Simulation summary

Formula  Symmetry  System  Theory  Remark  Result  experiment
TaBiV2O10  Amm2, #38  fixed TaNbV2O10 cell  DFT-PBEsol  without LO-TO splitting  highest phonon wavenumber at q = 0 (without LO–TO splitting) 976 cm-1  -
Mn3HgS2Te2  P3m1  -  DFT-PBEsol  not the ground state  ΔEf -0.09 eV atom⁻¹  -
Cu6ZnAl  P-6m2, #187  -  DFT-PBEsol  -  calculated bandgap 0.00 eV  -
MgSnF6  R-3, #148  -  M06-2X  -  calculated minimum direct energy gap 9.845 eV  -
rock-salt CaO  -  -3% strain applied along the [110] axis  DFT-PBEsol  -  lowest zone-center optical phonon frequency (negative if imaginary) 255.6 cm-1  -
Ti2Co  I4/mcm, #140  -  EAM (force field)  doubtful: it relaxed to a cell whose proportions differ from the given one's by over 8%  volume per atom 15.6 Å³ per atom  Ti2Co (Fd-3m): volume = 12.70 Å³/atom (diffraction)
Mg2PtZn3  R-3m, #166  -  DFT-HSE06  -  compression modulus 95 GPa  -
VSi2  Fddd, #70  -  DFT-r2SCAN  -  theoretical density 4.740 g/cm3; mean nearest-neighbour (NN) spacing 2.454 Å; a 4.508 Å; b-axis lattice constant 7.963 Å; lattice parameter c 8.362 Å; minimum V–neighbor distance d_min 2.480 Å  VSi2 (CrSi2 type, P6222): density = 4.71 g/cm³ (X-ray density)
B5N4P  I-4  -  GFN1-xTB (tight binding)  -  average electron effective mass 0.75 m_0  -
Ti2GaN  R3m, #160  -  DFT-r2SCAN  -  calculated bandgap 0.00 eV  -
Cu2AgZn  Pm  -  DFT-HSE06  -  volume per atom 14.0 Å³ per atom  -
Mn2Ge3S2Se3  R3m, #160  0.5 GPa  DFT-HSE06  -  magnetic moment per atom 1.00 μB/atom  -
Ba2TiTaO6  Fm-3m, #225  -  PET-OMAD-S (machine-learned potential)  -  volume per atom 13.1 Å³ per atom  -
NaCaCO3F  P-6m2, #187  -  DFT-HSE06  -  ΔEf -2.47 eV atom⁻¹  -
ZrRuAl  P-62m, #189  -  DFT-HSE06  -  near-Fermi-level density of states (DOS, window half-width ≈ 0.2 eV) 0.584 states/eV per atom  -
Nb2TaVC4  R-3m, #166  -  r2SCAN+SOC  -  ΔEf -0.65 eV atom⁻¹  -
Cr2IrAu5  I4/mmm  -  MACE-MPA-0 (machine-learned potential)  -  ΔEf 0.15 eV atom⁻¹  -
V6PtSi  Pm-3, #200  -  PET-OMAD-S (machine-learned potential)  without LO-TO splitting  highest phonon wavenumber at q = 0 (without LO–TO splitting) 337 cm-1  -
Au4CuSi  Cmmm, #65  fixed Au4CuGa cell  DFT-r2SCAN  -  near-Fermi-level density of states (DOS, window half-width ≈ 0.2 eV) 0.299 states/eV per atom; isotropically averaged Drude plasma energy 7.186 eV; product of resistivity and electron mean free path, averaged over directions 10.12 10⁻¹⁶ Ω m²  -
SrPt3Tl2  P6/mmm, #191  -  rSCAN  -  near-Fermi-level density of states (DOS, window half-width ≈ 0.2 eV) 0.271 states/eV per atom  -
B2AsSb  P-4m2, #115  shear strain of +4.5% between the [100] and [001] directions  DFT-PBEsol  -  E(ε) − E(0) 11.86 meV atom⁻¹; shearing stress 5.370 GPa  -
CdGeN2  I-42d, #122  -  DFT (LDA)  -  ΔEf -0.42 eV atom⁻¹  -
AuCu2AsTe4  I-42m, #121  -  r2SCAN+SOC  -  volume per atom 27.7 Å³ per atom  -
RuMoSi4C6  P3m1, #156  -  DFT-r2SCAN  -  near-Fermi-level density of states (DOS, window half-width ≈ 0.4 eV) 0.254 states/eV per atom  -